When Mo₂W₂S₇Te (P3m1, No. 156) (uniaxial strain ∥ [112̄0]: +1.6%) is calculated with r²SCAN, the theoretical minimum vertical band gap is 1.101 eV. When Sr₄CdS₅ (I4/m, No. 87) is calculated with HSE06, the theoretical minimum vertical band gap is 3.170 eV. When Li2HgGeS2Se2 (Fmm2) is calculated with DSH, the theoretical minimum vertical band gap is 2.670 eV. When KAgO₂ (Pmmm, No. 47) is calculated with evGW@r2SCAN, the theoretical minimum vertical band gap is 3.938 eV. We ran N12-SX on C4H4N8O2 (P21/c) (at 4.5 GPa) and found that its theoretical minimum vertical band gap is 3.285 eV. When Sn₄Hg₂S₃Te₃ (Pm, No. 6) (at 2 gigapascals) is calculated with HSE06, the theoretical minimum vertical band gap is 1.013 eV. When NaMgSb (P4/nmm, No. 129) (uniaxial strain ∥ [110]: -1%) is calculated with HSE06@PBE, the theoretical minimum vertical band gap is 1.746 eV. When LaCO (C2/m, No. 12) is calculated with M11, the theoretical minimum vertical band gap is 9.451 eV. When BeMg2Te2Se (Cm) is calculated with PBEsol+U, the theoretical minimum vertical band gap is 1.552 eV. We ran TASK on H₂TeNF₅ (P2₁, No. 4) (at 1.5 gigapascals) and found that its theoretical minimum vertical band gap is 3.796 eV. We ran TPSS on orthorhombic-I ZrO2 (Pbca) (-1.6% biaxial strain in the (001) plane) and found that its theoretical minimum vertical band gap is 4.017 eV. Measurements on unstrained ZrO2 (monoclinic, P21/c) find a smallest direct gap of 5.3 eV (electron energy loss spectroscopy). When RbAu₂PSe₄ (I222, No. 23) is calculated with r²SCAN, the theoretical minimum vertical band gap is 1.452 eV.